| formula | symmetry | case | functional | remark | result | expt. |
|---|---|---|---|---|---|---|
| scandium gallium nitride (ScGa3N4) | No. 156 | - | HSE | - | theoretical least direct gap 3.32 eV; density 5.56 g/cm³ | - |
| lead mercury iodide (Pb7HgI16) | No. 12 | - | rev-vdW-DF2 | - | magnetic moment 0.00 μB per atom | - |
| lutetium carbide (Lu2C) | No. 166 | - | GGA-PBE | - | volume 20.7 Å³ per atom | - |
| La2Ni2Zn | C2/c | - | r²SCAN | - | density 7.51 g/cm³; energy above competing phases -2 meV/atom; cohesive energy 4.05 eV/atom; states at Fermi level 0.66 per eV per atom | - |
| lithium tin sulfide (Li2SnS3) | No. 44 | - | an optimally tuned hybrid with spin-orbit coupling | - | theoretical band gap 3.50 eV | Li2SnS3 (monoclinic, C2/c): band gap = 2.38 eV |
| rorisite (calcium fluorochloride) | - | - | HSE | - | theoretical band gap 7.26 eV | - |
| 700 °C-grown GaAs + 50% GaSb alloy (anion share 0.5, Be dopant at 10^19.65 atoms/cm³) | - | - | Our DFT code (r2SCAN) | in holes, at the solubility limit | log10 of the doping limit per cm³ 20.46 | - |
| KGaS2 | C2/c | no spin | optB86b-vdW | - | volume 26.1 Å³ per atom | - |
| RhSn2 intermetallic | No. 140 | - | r²SCAN | - | magnetic moment 0.00 μB per atom | - |
| D in Ir with 10 ppm Ti at 500 °C and +1.2 GPa | - | - | PBE with harmonic solubility and trapping | positive pressure is hydrostatic tension | log10 of the apparent Sieverts' constant in mol/(m³ Pa^½) -6.32 | - |
| scandium iridium boride (ScIr3B4) | No. 176 | - | r²SCAN | - | magnetic moment 0.00 μB per atom | - |
| SmCdSn intermetallic | No. 62 | - | r²SCAN | - | formation energy -0.61 eV per atom | - |
| YCu2PbP2 | P-3m1 | - | r²SCAN | - | volume 18.9 Å³ per atom | - |
| rubidium hydrosulfide | No. 11 | - | HSE | - | theoretical least direct gap 4.32 eV | - |
| VON | No. 129 | - | r2SCAN+D4 | - | formation energy -1.56 eV per atom | - |
| SrNdNi2 intermetallic | No. 160 | - | r²SCAN | - | density 5.42 g/cm³; energy above competing phases 38 meV/atom; states at Fermi level 0.70 per eV per atom | - |
| Cu–0.15% Nb with a grain size of 90 nm and Σ5(310) grain boundaries | - | - | PBE activation and segregation energies in a Korhonen-type stress, solute and void model | - | log10 of the lifetime in hours 6.42 | - |
| Ir5SiSb2 | No. 140 | - | r²SCAN | - | volume 16.3 Å³ per atom | - |
| neodymium nickel ruthenium arsenide (NdNiRuAs2) | No. 129 | (112)-oriented surface | RPBE | - | adsorption energy of C by RPBE 1.31 eV; adsorption energy of O by RPBE -0.52 eV; adsorption energy of C less that of O by RPBE 1.83 eV | - |
| lanthanum nickel germanide (LaNi2Ge2) | No. 139 | (001)-oriented surface, spin-paired calculation | r2SCAN+rVV10 | - | surface energy 1.52 J/m² | - |
| YRe2 | P63/mmc | - | GGA-PBE | - | formation energy -0.21 eV per atom | formation enthalpy = -32.45 kcal/mol (298 K) |
| Ga4As3Sb structure under an imposed strain of +1% | - | - | VASP (mBJ) | - | radiative coefficient B 0.435 10⁻¹⁰ cm³/s; log10 of the direct electron Auger coefficient Cn -30.12 cm⁶/s; height of the lowest X or L valley 0.338 eV | - |
| chalcopyrite beryllium silicon nitride | - | - | r²SCAN | - | volume 8.3 Å³ per atom | BeSiN2 (Pna21): volume = 8.36 Å³/atom (diffraction) |
| BaCN2 | I4/mcm | - | HSE | - | theoretical band gap 3.83 eV | - |